O4SbY in I41/a
functional: r2SCAN
net magnetic moment: 0.00 μB/atom

EuAl2Ge2 in P-3m1
functional: r2SCAN+rVV10
remark: the magnetic order is undecided
net magnetic moment: 1.39 μB/atom
measured: saturation moment per atom = 1.4 μB (trigonal CaAl2Si2-type, single crystal, 2 K, isothermal magnetization)

CeCo2Ge2 in I4/mmm
functional: r2SCAN
net magnetic moment: 0.20 μB/atom

F4OU in R3m
functional: r2SCAN+rVV10
net magnetic moment: 0.00 μB/atom